1. Al₄PAs₂Sb (space group I4̄2m): r²SCAN (remark: without LO-TO splitting) highest zone-center phonon frequency 410 cm⁻¹
2. MnVCo₆Al₄ (space group I4/mmm): r²SCAN (remark: doubtful) density of states within about 0.4 eV of the Fermi level 0.391 states/eV per atom, spin polarisation near the Fermi level 51.83 %, highest zone-centre vibration of the computed cell 399.8 cm⁻¹, largest spin moment on one atom 3.248 μB, energy of mixing from MnCo3Al2 and VCo3Al2 in the P4/mmm structure -23.78 meV/atom
3. Nb5Fe (space group P4/mmm), +1.6% biaxial strain in the (001) plane, other dimensions held: PBEsol+SOC density of states within about 0.2 eV of the Fermi level 1.061 states/eV per atom, largest spin moment on one atom 1.371 μB, largest orbital moment on one atom, in size 0.040 μB
4. CdI2-type SiS₂, under biaxial strain of +1.5% in the (0001) plane: GLLB-SC calculated band gap 2.7 eV
5. wurtzite MgSe (space group P6₃mc), under biaxial strain of -2.4% in the (101̄0) plane: SOGGA11 volume 27 Å³ per atom
6. Y₄PSbBi₂ (space group P2/m): optB88-vdW (remark: doubtful: it includes the strain energy of another functional's geometry) formation energy -1.2 eV per atom
7. ZrTaC₂ (space group P3̄m1): DFT-LDA density of states within about 0.4 eV of the Fermi level 0.256 states/eV per atom
8. rock-salt ZnO (space group Fm3̄m): GGA-PBEsol (remark: without LO-TO splitting) highest zone-center phonon frequency 236 cm⁻¹ [observed: ZnO (P63mc): highest zone-centre phonon = 551.7 cm⁻¹ (single crystal, 10 K, inelastic neutron scattering)]